Simulation summary

At the PBE level, cubic perovskite CaSnO3 (Pm-3m) shows a Hill shear modulus of 82.86 GPa, an isotropic Young's modulus in the Voigt–Reuss–Hill (VRH) scheme of 209.5 GPa, a single-crystal elastic constant C11 of 291.3 GPa, a single-crystal elastic constant C12 of 76.38 GPa and a single-crystal elastic constant C44 of 69.58 GPa. As measured, CaSnO3 (Pnma) has a shear modulus of 89.3 GPa (powder, ultrasonic interferometry).
At the PBEsol level, Al$_2$PSb (R3m) shows a mean atomic volume of 24.6 A^3/atom.
At the AM05 level, HfTiV$_2$O$_8$ (Cmm2) shows a magnetization M of 0.17 μB per atom.
According to PBE, ZrCr$_3$N$_4$ (Cmmm) (pressurized to 6 GPa) has a maximum first-shell bond length around nitrogen of 2.204 Å and a relative volume variation of -2.465 %.
According to PBEsol, CsKCl$_2$ (Cmcm) has a computed band-gap energy of 4.57 eV.
According to PBE, Be3NF3 (Pm-3m) has a computed band-gap energy of 6.51 eV.
At the HSE06@PBE level, Rb$_4$ZnPAs (R3m) (at the lattice parameters of K$_4$ZnPAs) shows a computed band-gap energy of 1.56 eV.
At the revTPSS level, PbTiO$_3$ (Pm-3m) (at the lattice parameters of PbHfO$_3$) shows an isotropic Poisson ratio (VRH) of 0.223, a longitudinal sound velocity v$_l$ (polycrystalline) of 5.102 km/s, a polycrystalline transverse sound velocity of 3.046 km/s and an elastic-constant Debye temperature T$_D$ of 416.7 K. As measured, unstrained PbTiO3 (phase not stated) has a Poisson's ratio of 0.2 (approximate, ceramic with PbTiO3 main phase). As measured, unstrained PbTiO3 (P4mm) has a Debye temperature of 337 K (polycrystal, calorimetric, specific heat).
According to optB88-vdW, TaW$_5$N$_6$ (Pm) ((001) biaxial strain, ε = +0.8%) has a computed band-gap energy of 0.00 eV.
According to PET-OMat-S (machine-learned potential), WMoC$_2$ (R-3m) has a heat of formation of 0.18 eV atom⁻¹.
According to PBEsol+D3, Sr3Si2As4 (C2/c) has an electron band mass of 0.39 m_0.
According to LDA, Mn6SnGe (P4/mmm) (+1.5% uniaxial strain along [100]) (remark: not the ground state) has a N(E) within ~0.2 eV of E$_F$ of 1.260 states/eV per atom, a degree of spin polarisation around E$_F$ of 23.69 % and a maximum site-projected spin moment of 1.966 μ_B.
According to HSE06@PBE, CdSnF$_4$ (R-3m) has a computed direct band gap of 4.654 eV.
At the LDA level, cubic SrVO$_3$ (spin-unpolarized) shows a N(E) within ~0.4 eV of E$_F$ of 0.310 states/eV per atom and an energy relative to the solution obtained from ferromagnetic initial spins of 0.00 meV per V atom.
According to rev-vdW-DF2, Lu2AuAlSe5 (P3m1) has a mean atomic volume of 23.7 A^3/atom.
At the GLLB-SC level, ScAl$_7$N$_8$ (Pm) shows a computed band-gap energy of 6.13 eV.
At the PBE level, GeSSe (Cc) shows a softest optical mode frequency at q = 0 (negative if unstable) of 58.47 1/cm.
At the PBE level, CsLiTa$_2$O$_6$ (Fm-3m) (remark: without LO-TO splitting) shows a highest Γ-point phonon frequency of 845 1/cm.
At the PBE level, Ba2LaTaO6 (R-3) shows a computed direct band gap of 3.753 eV.
At the rev-vdW-DF2 level, Zr$_3$PtS$_8$ (R-3m) shows a computed direct band gap of 0.663 eV.
According to PBEsol, PtNiGeSi (Pmn2$_1$) (biaxially strained by +2.25% in the (100) plane, cell otherwise fixed) has a total DOS at the Fermi energy of 0.311 states/eV per atom, a strain energy per atom of 15.53 meV per atom and a mean in-plane stress (negative in compression) of 7.448 GPa.
According to rev-vdW-DF2, AlBNP (P3m1) has a N(E) within ~0.2 eV of E$_F$ of 0.207 states/eV per atom.
According to MACE-MPA-0 (machine-learned potential), InAl$_3$Sb$_4$ (Pmm2) ((100) biaxial strain, ε = -2.25%) has a mean atomic volume of 30.4 A^3/atom.
At the PBE level, K$_3$RbNa$_4$Se$_4$ (P-43m) (remark: doubtful) shows a hole effective mass m$_h$* harmonically averaged over directions of 6.293 m_0.